At the DFT-PBE level, the (100) facet of tetragonal Fe₂BaS₄ [I4/m, #87] (7.3 Å film) (remark: doubtful: it includes the strain energy of another functional's geometry) shows a surface formation energy of 0.1 J m-2.
According to DFT-PBEsol, the (010) facet of monoclinic Mo₂Ta₂AsP₃ [Cm, #8] (5.0 Å film) has a N(E) within ~0.2 eV of E_F of 0.838 states/eV per atom.
At the DFT (LDA) level, neutral Vac_{Mg} in orthorhombic MgCaAsBr [Pmm2, #25] (32-atom cell, from the pure elements) (remark: doubtful: it includes the strain energy of another functional's geometry) shows an energy of formation of 3.1 eV.
According to r2SCAN+D3(BJ), a nanosheet of monoclinic WNbSe₄ [Cm, #8] (2 layers) has a ⟨d_NN⟩ of 2.543 Å, a z_max − z_min of the atomic positions of 9.815 Å and a mean interlayer d-spacing of 6.407 Å.
At the vdW-DF-cx level, the (110) facet of rocksalt BiY (13.2 Å film) shows a work function Φ of 3.6 eV.
At the MS2 level, cubic ZnLi [Pm3̄m, #221] shows a N(E) within ~0.2 eV of E_F of 0.299 states/eV per atom and a mean Fermi velocity ⟨v_F⟩ of 10.67 10⁵ m/s.
According to DFT (LDA), the (0001) facet of rhombohedral AlGaO₃ [R3̄, #148] (17.7 Å film) has a theoretical direct band gap of 3.733 eV. Measurements on AlGaO3 (alloy, R-3c) find a band gap of 6.45 eV (film, XPS energy-loss onset).
At the DFT (r2SCAN) level, As_{Te} in a sheet of MoTe₂ (7.14% As) shows a z_max − z_min of the atomic positions of 3.709 Å, a mean dopant–neighbour distance over the 3 closest atoms of 2.550 Å and a ΔA_atom/A_atom of -1.279 %.
At the DFT-PBEsol level, Ag_{Cu} in CuAu I (6.25% Ag) shows a lattice parameter along the a axis of 2.822 Å, a c-axis lattice parameter of 3.599 Å, a mean dopant–neighbour distance over the 12 closest atoms of 2.773 Å and a relative change in volume per atom of 1.265 %.
According to DFT-PBEsol, monoclinic VTaP₂O₁₀ [Cm, #8] has a mass per unit volume of 4.390 g/cm³, a ⟨d_NN⟩ of 1.572 Å, a lattice parameter along the a axis of 8.781 Å, a unit-cell edge length b of 6.363 Å, a c-axis lattice parameter of 6.362 Å and a β angle of the conventional unit cell of 105.0 deg.
At the DFT (LDA) level, neutral Vac_{Se} (next to 3 Sb) in a sheet of GeSb₂Se₂Te₂ (28-atom cell) (remark: doubtful) shows an E_vac − E_CBM of 5.8 eV.
At the hybrid DFT (HSE06) level, the (110) facet of rocksalt KCl [Fm3̄m, #225] (6.8 Å film) shows a theoretical band-gap energy of 5.3 eV. When bulk KCl (Fm-3m) is measured, the band gap is 8.7 eV.
According to DFT (LDA), CoNiAs2 [Pnnm] has a N(E) within ~0.4 eV of E_F of 0.669 states/eV per atom.
At the DFT-PBEsol level, Zr_{Ti} in orthorhombic NbTiSi₄ [F222, #22] (1 in 6) shows a lattice parameter along the a axis of 4.811 Å, a unit-cell edge length b of 8.282 Å, a c-axis lattice parameter of 8.602 Å, a mean dopant–neighbour distance over the 14 closest atoms of 2.875 Å and a relative change in volume per atom of 1.325 %.
According to WC, FeW7Ni2 [Amm2] has a N(E) within ~0.4 eV of E_F of 0.670 states/eV per atom, a spin polarisation in the vicinity of the Fermi level of 8.24 % and a max. atomic spin moment m_s of 2.063 Bohr magnetons.
According to DFT-PBE, the (100) facet of B-phase VO₂ (11.5 Å film) has a work function Φ of 4.6 eV. Experiment gives VO2 (P21/c) a work function of 4.81 eV.